At the HSE06 level, CdHfMgTe4 [I-4, no. 82] shows a calculated least direct gap of 2.31 eV and a calculated band gap with spin-orbit coupling of 1.91 eV. According to HSE06, magnesium metasilicate [Pbcn, no. 60] has a magnetic moment of 0.00 μB per atom. At the r2SCAN level, Li2Te3Th [Fddd, no. 70] shows a magnetic moment of 0.00 μB per atom. According to r2SCAN, CsTa28Nb16Sb8 [P4/mmm] has a magnetic moment of 0.00 μB per atom. According to r2SCAN, AgGa2NaO4(010) [Pc, no. 7] has a surface energy of 0.99 J/m². At the r2SCAN level, gadolinium aluminium garnet [Ia-3d, no. 230] shows a density of 5.98 g/cm³, an energy above competing phases of -8 meV/atom and a cohesive energy of 6.72 eV/atom. As measured, it has a density of 5.95 g/cm³ (garnet). At the the study of doping limits (r2SCAN, against HSE06's band edges) level, HfN4Zr2 [Cmcm, no. 63] shows a n-type doping limit below the conduction-band bottom of -1.32 eV, a p-type doping limit above the valence-band top of 0.50 eV and a higher doping limit of 0.50 eV. According to r2SCAN, Sn4Y(110) [I4/m, no. 87] has a work function of 4.36 eV. At the r2SCAN level, ordered Ba0.5Ca0.5La3Sc2Mg2Ge4H3 [P4mm, no. 99] shows a bulk modulus of 59 GPa. According to r2SCAN+U+rVV10, ClFeMoO4 [P4/nmm, no. 129] has a formation energy of -1.67 eV per atom. At the r2SCAN+rVV10 level, AlIn2Pd4Pt [Pbam, no. 55] shows a density of 11.57 g/cm³, an energy above competing phases of 31 meV/atom, a cohesive energy of 4.80 eV/atom and a states at Fermi level of 0.39 per eV per atom. According to HSE06, ordered Ga0.5Al0.5AsO4 [P-1, no. 2] has a calculated least direct gap of 4.23 eV and a calculated band gap with spin-orbit coupling of 4.22 eV. At the r2SCAN+rVV10 level, CuIn2LiS4 [I-4, no. 82] shows a bulk modulus of 58 GPa. According to the RPA on formation and cohesion (on r2SCAN's orbitals), GeW3 [P4/nmm, no. 129] has a formation energy by the RPA of 0.05 eV per atom and a cohesive energy by the RPA of 7.24 eV per atom. At the r2SCAN level, BiTcO5 [P-1] shows a magnetic moment of 0.00 μB per atom. At the r2SCAN level, GeNiYb [Pnma, no. 62] shows a density of 9.81 g/cm³, an energy above competing phases of -29 meV/atom, a cohesive energy of 4.22 eV/atom and a states at Fermi level of 1.08 per eV per atom. At the r2SCAN level, Mn2As [Pm] shows a volume of 15.3 Å³ per atom. Experimentally, Mn2As (P4/nmm) has a volume of 14.86 Å³/atom (diffraction). At the r2SCAN level, Ca2Ag2InV3O12 [Cc] shows a volume of 13.9 Å³ per atom. According to r2SCAN, Co2TaZn [Fm-3m, no. 225] (elements: metals) has an energy of the cheapest swap of two unlike atoms of 1.66 eV. At the r2SCAN level, a carbon interstitial defect in Ho6Ni13Si3 [R-3m, no. 166] (remark: 4f moments left out) shows a binding energy of one added C atom of 0.64 eV, a volume that one added C atom takes up of -0.2 Å³ and a change of the cell's net moment with one C atom added of 0.00 μB. According to r2SCAN, GeN2Sr2 [P4_2/mbc, no. 135] has a volume of 18.6 Å³ per atom. Experiment gives GeN2Sr2 (P42/mbc) a volume of 18.74 Å³/atom (diffraction). At the HSE06 level, β-stannous selenide shows a calculated least direct gap of 0.66 eV and a calculated band gap with spin-orbit coupling of 0.49 eV. Experiment gives SnSe (Pnma) a smallest direct gap of 1.3 eV. Experiment gives SnSe (orthorhombic GeS type, Pnma) a band gap of 0.9 eV. According to r2SCAN, Ca12Be17O29 [F-43m] has a magnetic moment of 0.00 μB per atom. According to r2SCAN+rVV10, against HSE06's band edges, a hydrogen interstitial defect in Be4HgTe5 [I-4, no. 82] has a defect's donor level, below the conduction-band bottom of 1.67 eV, a defect's acceptor level, above the valence-band top of 0.87 eV, a defect's deepest level, from the nearer band edge of 0.87 eV and a formation energy of interstitial H⁺ at the valence-band top of 1.26 eV. According to r2SCAN, F4HfMgO2Rb2 [P4/mmm, no. 123] has a bulk modulus of 106 GPa. According to r2SCAN, C3Nb2Zr [Immm, no. 71] has a bulk modulus of 284 GPa. At the r2SCAN level, BPtTi [P-3m1, no. 164] shows a density of 11.57 g/cm³, an energy above competing phases of 183 meV/atom, a cohesive energy of 6.39 eV/atom and a states at Fermi level of 0.37 per eV per atom. According to r2SCAN+rVV10, a neutral Te vacancy in Ba2SrAgAsTe2 [P63/mmc] has a change of the net moment by a vacancy of 0.96 μB. According to r2SCAN, AlF6Rh(221) [Fm-3m, no. 225] has a surface energy of 1.01 J/m². According to r2SCAN, Ta2NbN3 [P-62m] has a density of 12.09 g/cm³, a cohesive energy of 7.44 eV/atom and a states at Fermi level of 0.102 per eV per atom. At the r2SCAN level, the (110) surface of Mg3V2O8 [P4332] shows a surface energy of 1.23 J/m². According to r2SCAN+U+rVV10, the (110) surface of CuTcO4 [Cmcm] has a surface energy of 0.47 J/m².